According to r2SCAN, Nb3In (Fm-3m, No. 225) has a volume of 19.0 Å³/atom. When Nb3In (Pm-3n) is measured, the volume is 18.64 Å³/atom (diffraction). According to PBEsol, AgCuSn2 (P3m1, No. 156) has a volume of 20.2 Å³/atom. At the WC level, LaAg (Pm-3m) shows a volume of 26.4 Å³/atom. Measurements on it find a volume of 26.58 Å³/atom (diffraction). According to PBEsol, rock salt ScN (at 4 GPa) has a volume of 10.9 Å³/atom. Experiment gives ScN (Fm-3m) at ambient pressure a volume of 11.46 Å³/atom (diffraction). According to PBEsol, YAlNAs (P3m1) has a volume of 20.0 Å³/atom. At the PBEsol level, AgCuGe2 (P-3m1) shows a volume of 17.0 Å³/atom. At the r2SCAN level, B2NAs (P-4m2, No. 115) shows a volume of 9.6 Å³/atom. At the PET-OMAD-S (machine-learned potential) level, rock salt KI (at 1 GPa) shows a volume of 39.9 Å³/atom. Experimentally, KI (Fm-3m) at ambient pressure has a volume of 44.09 Å³/atom (diffraction). At the PBEsol level, TiAl3-type InPd3 (I4/mmm) shows a volume of 15.7 Å³/atom. According to PBEsol, AuAg2Sb (P3m1, No. 156) has a volume of 19.2 Å³/atom. According to PBEsol, V2C (P-3m1) has a volume of 10.6 Å³/atom. In the lab, V2C (Pbcn) shows a volume of 10.99 Å³/atom (diffraction). At the PBE level, Cu (Fm-3m, No. 225) shows a volume of 11.9 Å³/atom. Measurements on it find a volume of 11.81 Å³/atom (diffraction).